First-principles data

theta-Al2O3 [C2/m], +1.5% shear strain between [010] and [100]
functional: DFT (LDA)
mean electron effective mass: 0.39 m_e

aluminium oxyfluoride (AlOF) [Pmmn, no. 59]
functional: PBE+D3(BJ)
bulk modulus: 71 GPa

AlBNP [P-6m2, no. 187]
functional: PBE+D3(BJ)
volume: 14 Å³/atom

Al2AsB2N3 [P3m1, no. 156]
functional: DFT (PBEsol)
calculated band gap: 0.0 eV

Sb2Se2Te [R-3m, no. 166], +3% biaxial strain in the (0001) plane
functional: PBE+D3
volume: 30 Å³/atom
experiment: unstrained Sb2Se2Te (R3m): volume 28.79 Å³/atom (diffraction)

Al2GaInN4 [I-4, no. 82], at 10 GPa
functional: HSE06@PBE
calculated smallest direct gap: 3.647 eV

Ag2In2SeTe3 [C2, no. 5], -2.4% biaxial strain in the (001) plane
functional: DFT (PBEsol)
longest distance from Te to its first shell of neighbours: 2.795 Å
strain normal to the (001) plane: 2.951 %

θ-tantalum mononitride
functional: DFT (PBE)
lattice constant a: 2.952 Å
lattice constant c: 2.900 Å
density: 14.79 g/cm³
mean distance to the nearest neighbour: 2.238 Å
experiment: a = 2.925, c = 2.876 Å (δ, WC type, N-deficient, TaN0.80-TaN0.90); TaN (ε, hexagonal B35): density 14.3 g/cm³

tungsten mononitride (WN) [P6_3mc, no. 186]
functional: r2SCAN+SOC
volume: 12 Å³/atom
experiment: WN (P-6m2): volume 10.23 Å³/atom (diffraction)

HfS4Sn, two-dimensional crystal
functional: DFT (PBE)
electron affinity: 6.2 eV

SSb2Te2 [R3m, no. 160], at 3 GPa
functional: PBE+D3(BJ)
lowest optical phonon at the zone centre (negative if imaginary): 59.31 cm⁻¹

Al2Ga [P-3m1, no. 164]
functional: DFT (PBEsol)
formation energy: 0.0 eV/atom